Simulation summary

According to PBEsol+DMFT, TaNiGa in P-6m2 has a largest paramagnetic-state d-shell local moment at long times of 0.111 μB, an instantaneous d-shell moment (maximum over sites) of 1.043 μB and an effective mass enhancement of 1.201.

According to PBEsol, MgCd3Hg2Se6 in P3m1 has an enthalpy of formation of -0.6 eV per atom.

According to LDA, CuAgGeS2Te in P1 (remark: doubtful: it includes the strain energy of another functional's geometry) has a mixing enthalpy with respect to Imm2 Ag2GeS2Te and Imm2 Cu2GeS2Te of -1.261 meV/atom.

According to r2SCAN, Zr2HfIn3 in P4/mmm has a phonon-limited basal-plane resistivity at 300 K of 11.72 μΩ-cm, a phonon-limited resistivity along the c axis at 300 K of 33.03 μΩ-cm, an EPC constant λ of 0.322 and a mean free path of electrons at 300 K of 8.879 nm.

At the PBEsol level, Pb3MgSeTe3 in Amm2 shows a calculated VBM–CBM gap of 0.6 eV.

In the lab, ZnS (16-layer polytype, P63mc) shows a volume of 19.78 Å³/atom (diffraction). At the HSE06+D3(BJ) level, zinc sulphide in R-3m shows a volume of 20 Å³ per atom.

At the PBEsol level, NaMgAgF6 in P312 shows an enthalpy of formation of -2.2 eV per atom.

At the r2SCAN level, aluminium vanadate in Cmcm shows a harmonic mean of the directional hole effective masses of 1.935 m₀, a Hill-averaged shear modulus G_H of 75.25 GPa, a Young's modulus E in the Hill approximation of 187.1 GPa, an isotropic Poisson ratio (VRH) of 0.243 and a longitudinal acoustic velocity (polycrystalline average) of 7.794 km s⁻¹.